Calculated properties

Task: estimate the r²SCAN, for its lowest face result for SrNiAl<sub>2</sub> (space group Cmcm).
Answer: E<sub>surf</sub> 0.82 J/m² and electron work function 2.24 eV

Task: estimate the HSE06 hybrid DFT result for CaAg<sub>2</sub>SiSe<sub>4</sub> (space group I222).
Answer: theoretical smallest direct gap 1.63 eV, theoretical energy gap including spin-orbit interaction 1.01 eV, mass density 4.99 g cm⁻³ and energy relative to competing phases 39 meV atom⁻¹

Task: estimate the r²SCAN+rVV10 result for Ti6N (space group P-31m).
Answer: elastic shear modulus 79 GPa and elastic modulus (E) 199 GPa

Q: What does r²SCAN+rVV10 give for hexagonal antiperovskite Ba<sub>3</sub>SbN (space group P6<sub>3</sub>/mmc)?
A: The theoretical band gap is 1.05 eV.

Q: What does G0W0 with spin-orbit coupling give for layered perovskite Sr<sub>2</sub>Nb<sub>2</sub>O<sub>7</sub> (space group Cmc2<sub>1</sub>)?
A: The theoretical band gap is 4.58 eV.
When it is measured, the band gap is 4.0 eV (layered perovskite).

Task: estimate the r2SCAN meta-GGA result for CuHg<sub>2</sub>InS<sub>4</sub> (space group I-4).
Answer: ΔH<sub>f</sub> -0.43 eV per atom

Q: What does r2SCAN meta-GGA give for MgAlSi (space group Pnma)?
A: The ΔH<sub>f</sub> is -0.03 eV per atom.

Q: What does r2SCAN meta-GGA give for a neutral missing carbon atom (VC) in Zr<sub>2</sub>Al<sub>3</sub>C<sub>4</sub> (space group P6<sub>3</sub>/mmc)?
A: The change in net spin moment caused by a single vacancy is 0.00 Bohr magnetons.

Task: estimate the r2SCAN meta-GGA result for LaNi<sub>4</sub>Ge (space group Cmmm).
Answer: average vacancy-set energy 0.94 eV

Task: estimate the HSE06 hybrid DFT result for BiInTeO<sub>6</sub> (space group P-31c).
Answer: theoretical smallest direct gap 3.67 eV

Q: What does r2SCAN meta-GGA give for Pb<sub>16</sub>CrZr<sub>15</sub>O<sub>48</sub> (space group P1)?
A: The ΔH<sub>f</sub> is -2.65 eV per atom.

Task: estimate the the study of a defect (r²SCAN, against HSE06's band edges) result for a palladium dopant on a bismuth site (PdBi) in α-Bi<sub>2</sub>Mo<sub>3</sub>O<sub>12</sub>.
Answer: E<sub>f</sub>(defect) at E<sub>F</sub> = (E<sub>V</sub> + E<sub>C</sub>)/2 for the most favorable chemical potentials 1.78 eV

Q: What does HSE06 hybrid DFT give for calcium ferrite-type CaAl2O4 (space group Pnma)?
A: The ΔH<sub>f</sub> is -3.12 eV per atom.
Experimentally, CaAl2O4 (P21/c) has a formation enthalpy of -556.18 kcal/mol (298 K).

Task: estimate the r2SCAN meta-GGA result for A15 Nb.
Answer: atomic volume 18.5 Å³/atom
In the lab, Nb (Im-3m) shows a volume of 18.56 Å³/atom (diffraction).

Task: estimate the HSEsol result for Cd<sub>8</sub>Si<sub>8</sub>Sb<sub>15</sub>Te (space group C2).
Answer: mass density 5.43 g cm⁻³ and energy relative to competing phases 104 meV atom⁻¹

Q: What does HSE06 hybrid DFT give for Sr<sub>16</sub>BiSc<sub>15</sub>O<sub>40</sub> (space group Cm)?
A: The theoretical band gap is 4.19 eV.

Task: estimate the r²SCAN+rVV10 result for LiNi<sub>2</sub>Cu<sub>3</sub> (space group P4mm).
Answer: elastic shear modulus 62 GPa and elastic modulus (E) 161 GPa

Task: estimate the r2SCAN meta-GGA result for a chlorine interstitial defect (Cl<sub>i</sub>) in V<sub>5</sub>SiC<sub>2</sub> (space group I4/mcm).
Answer: lattice volume expansion due to a single chlorine interstitial 17.1 Å3 and M<sub>tot</sub>(host cell + one Cl atom) − M<sub>tot</sub>(host cell) 0.00 Bohr magnetons

Q: What does r2SCAN meta-GGA give for the (101) surface of BaZnIn (space group Pnma)?
A: The electron work function is 2.16 eV.

Q: What does r2SCAN meta-GGA give for the MgCu<sub>5</sub>(11-20) surface (space group R32)?
A: The γ<sub>surf</sub> is 1.38 J/m².

Q: What does r²SCAN+rVV10 give for cubic antiperovskite Ca<sub>3</sub>BiN (no spin)?
A: The mass density is 4.95 g cm⁻³ and the cohesive energy per atom is 4.05 eV per atom.

Task: estimate the r2SCAN meta-GGA result for NaAg<sub>3</sub>HfS<sub>4</sub> (space group P-43m).
Answer: atomic volume 25.3 Å³/atom

Task: estimate the r²SCAN+rVV10 result for Bi3AsTe6 (space group R3m).
Answer: mass density 7.33 g cm⁻³, energy relative to competing phases 23 meV atom⁻¹ and cohesive energy per atom 2.75 eV per atom

Task: estimate the r2SCAN meta-GGA result for Ba2FeGe2O7 (space group P-421m).
Answer: ΔH<sub>f</sub> -2.31 eV per atom